How well do first-principles methods describe Mg6Ni16Ge7 (Fm-3m)?

### Lattice constant a
| source | value | notes |
|---|---|---|
| GGA-PBE | 11.53 Å | calculated |
| lab | 11.532 Å | Debye-Scherrer powder X-ray diffraction |